{"compound": "NaLiBeF4", "space_group": "P63, hexagonal", "method": "DD-r²SCANH", "DD-r2SCANH minimum direct gap minus fundamental gap [eV]": 0.13}
{"compound": "Na2Mn2OSe2", "space_group": "I4/mmm", "system": "transition: Néel", "method": "r²SCAN+rVV10 fit to orders, mean field", "mean-field T_N from exchange constants fitted to magnetic orderings [K]": 414}
{"compound": "LaYS3", "space_group": "Fddd, orthorhombic", "method": "r2SCAN", "magnetic moment per atom [μ_B/atom]": 0.00}
{"compound": "Li3FeF6", "space_group": "C2/m", "method": "HSE06", "theoretical band gap Eg [eV]": 5.18}
{"compound": "Zr2CoH5", "space_group": "I4cm, tetragonal", "method": "r2SCAN", "average volume per atom [Å³/atom]": 8.4, "experiment": "Zr2CoH5 (P4/ncc): volume = 8.40 Å³/atom (diffraction)"}
{"compound": "Rb4EuSi2Te6", "space_group": "C2, monoclinic", "method": "PBE", "theoretical band gap Eg [eV]": 0.44}
{"compound": "TiPdSn", "space_group": "P63/mmc", "method": "r2SCAN", "average volume per atom [Å³/atom]": 17.7}
{"compound": "SrPb3", "space_group": "Pm-3m", "method": "r2SCAN", "ρ [g/cm³]": 9.40, "cohesive energy [eV per atom]": 3.01, "DOS(EF) [per eV per atom]": 0.25}
{"compound": "KTaO3", "space_group": "Ima2", "method": "r2SCAN", "average volume per atom [Å³/atom]": 15.5, "experiment": "KTaO3 (Pm-3m): volume = 12.69 Å³/atom (298 K, diffraction)"}
{"compound": "antiperovskite Mn3InN", "space_group": "Pm-3m", "method": "r2SCAN", "average volume per atom [Å³/atom]": 13.7}
{"compound": "Na2Ni3O6", "space_group": "C2/m", "method": "r²SCAN+rVV10", "max. atomic moment [μB]": 1.60, "magnetization [T]": 0.00, "energy of the lowest non-ferromagnetic order relative to the ferromagnetic state [meV per magnetic atom]": -8}
{"compound": "Be3(BO3)F3", "space_group": "Cmc21, orthorhombic", "method": "r2SCAN", "enthalpy of formation [eV per atom]": -3.14}
{"compound": "KBF4", "space_group": "Ama2, orthorhombic", "method": "PBE", "ρ [g/cm³]": 2.07, "energy above the lowest-energy combination of other phases [meV atom⁻¹]": 8, "cohesive energy [eV per atom]": 4.98, "experiment": "KBF4 (orthorhombic, Pnma): density = 2.498 g/cm³ (293 K)"}
{"compound": "MnCo2N", "space_group": "C2, monoclinic", "method": "r2SCAN", "theoretical band gap Eg [eV]": 0.00}
{"compound": "CuCo2Mn3O8", "space_group": "P-1, triclinic", "method": "r2SCAN", "average volume per atom [Å³/atom]": 10.3}
{"compound": "beta-InCl", "space_group": "Cmcm, orthorhombic", "method": "PBE", "average volume per atom [Å³/atom]": 31.3, "experiment": "InCl (P213): volume = 29.56 Å³/atom (diffraction)"}
{"compound": "AgAuF8", "space_group": "C2/c, monoclinic", "method": "PBE", "theoretical band gap Eg [eV]": 0.55}
{"compound": "KDy2NiO5", "space_group": "C2/m", "method": "PBEsol+DMFT at 600 K", "remark": "4f levels left out", "proportion of states on the magnetic ions at that gap's poorer edge [%]": 4}
{"compound": "KTl2Bi", "space_group": "Fm-3m", "method": "PBE", "ρ [g/cm³]": 7.98, "energy above the lowest-energy combination of other phases [meV atom⁻¹]": -29, "cohesive energy [eV per atom]": 2.06, "DOS(EF) [per eV per atom]": 0.13}
{"compound": "LaGaOS2", "space_group": "Pbcm", "method": "r2SCAN", "average volume per atom [Å³/atom]": 18.6}
{"compound": "MnI2", "space_group": "Pnnm, orthorhombic", "method": "r²SCAN+U", "max. AM spin splitting [eV]": 0.13, "average altermagnetic (AM) splitting of opposite-spin bands [eV]": 0.010, "energy of the lowest non-altermagnetic order relative to the lowest altermagnetic order [meV per magnetic atom]": 3.2}
{"compound": "BaSrNF", "space_group": "R3m, rhombohedral", "method": "r2SCAN", "enthalpy of formation [eV per atom]": -2.01}
{"compound": "thiogallate-type CdAl2Se4", "method": "r2SCAN", "enthalpy of formation [eV per atom]": -0.97}
{"compound": "Pb(IO3)2", "space_group": "C2/c, monoclinic", "method": "PBE", "theoretical band gap Eg [eV]": 2.88}
{"compound": "FeNiAs", "space_group": "P4/nmm, tetragonal", "method": "PBE", "enthalpy of formation [eV per atom]": -0.13}
{"compound": "Li2LuCuCl6", "space_group": "P-31c, trigonal", "method": "r2SCAN", "average volume per atom [Å³/atom]": 21.1}
{"compound": "FeO", "space_group": "P2, monoclinic", "method": "r²SCAN+U", "energy of the lowest non-ferromagnetic order relative to the ferromagnetic state [meV per magnetic atom]": -45}
{"compound": "Ni4TeSe3S4", "space_group": "R3, rhombohedral", "method": "r2SCAN", "max. atomic moment [μB]": 1.27, "magnetization [T]": 0.00, "energy of the lowest non-ferromagnetic order relative to the ferromagnetic state [meV per magnetic atom]": -105}
{"compound": "Mg2C3", "space_group": "Pnnm", "method": "HSE06", "average volume per atom [Å³/atom]": 12.5}
{"compound": "CaFe4P4", "space_group": "P4/mmm, tetragonal", "method": "r²SCAN+rVV10", "ρ [g/cm³]": 4.64, "energy above the lowest-energy combination of other phases [meV atom⁻¹]": 151, "cohesive energy [eV per atom]": 4.49, "DOS(EF) [per eV per atom]": 0.41}
{"compound": "Cr3VS4", "space_group": "P-1", "method": "r2SCAN", "theoretical band gap Eg [eV]": 0.00}
{"compound": "CaCoF6", "space_group": "R-3", "system": "element: Li", "method": "r²SCAN+U", "average binding energy Eb of Li in the voids of the host lattice [eV per atom]": 5.88, "average Li intercalation voltage [V]": 5.88, "volume expansion upon Li insertion [%]": 10.5, "number of Li atoms inserted per formula unit": 1, "ΔE vs. competing phases (Li-filled host) [meV atom⁻¹]": 40}